Within OFR2, Mn2CoNi3Au2N (Fmm2) (remark: doubtful: it includes the strain energy of another functional's geometry) is found to have a formation enthalpy of -0.11 eV per atom.
Within SCAN, inverse perovskite Sr$_3$NSb is found to have a calculated band-gap energy of 0.51 eV. In the lab, it shows a band gap of 1.15 eV (powder, diffuse reflectance).
The (11-20) surface of Ta2CN (P-6m2) (7.4 Å film) was studied in GGA-PBEsol, where its calculated band-gap energy equals 0.00 eV.
An In dopant on a Zn site in Cu$_2$ZnSiSe$_4$ (copper zinc silicon selenide) (I-42m) (1 in every 4 substituted) was studied in r²SCAN, where its lattice constant a equals 5.627 Å, its c-axis lattice parameter equals 10.96 Å, its average distance from the impurity site to the 4 nearest atoms equals 2.706 Å and its volume change per atom equals 2.614 %.
The (100) facet of Sc$_4$CP$_2$ (Pbam) (d$_{slab}$ = 12.9 Å) was studied in MACE-MPA-0 (machine-learned potential), where its surface energy σ equals 1.55 J m⁻².
Within GGA-PBEsol, the (110) surface plane of BiAlPt₂Zr₂ (I4̄2d) (thickness t = 4.5 Å) is found to have a work function Φ of 3.92 eV.
The (100) facet of CaAuIn (Pnma) (d$_{slab}$ = 7.3 Å) was studied in HSE, where its work function Φ equals 2.80 eV.
Y6Zn5Sn (Immm) was studied in SevenNet-l3i5 (machine-learned potential), where its shear modulus (VRH average) equals 22.36 GPa, its VRH-averaged elastic modulus E equals 59.76 GPa and its Poisson's ratio (Hill) equals 0.336.
Within PBEsol+DMFT, the (100) facet of Ir$_4$Ni (I4/m) (d$_{slab}$ = 6.0 Å) is found to have a calculated band-gap energy of 0.00 eV.
Within vdW-DF-cx, the (100) surface of Ag2B2SSe3 (C2) (13.5 Å film) is found to have a calculated smallest valence-to-conduction band gap at the same k-point of 1.829 eV.
Within GGA-PBEsol, the (010) facet of orthorhombic MnNiGe (d$_{slab}$ = 3.6 Å) (remark: doubtful: this method may have relaxed the cell to another structure than the given one) is found to have a near-Fermi-level density of states (DOS, window half-width ≈ 0.2 eV) of 0.846 states/eV per atom and a spin polarization near the Fermi level of -31.89 %.
Within SCAN+rVV10, the (110) facet of CaPd$_2$Sb (Pnma) (d$_{slab}$ = 7.8 Å) is found to have a calculated band-gap energy of 0.00 eV.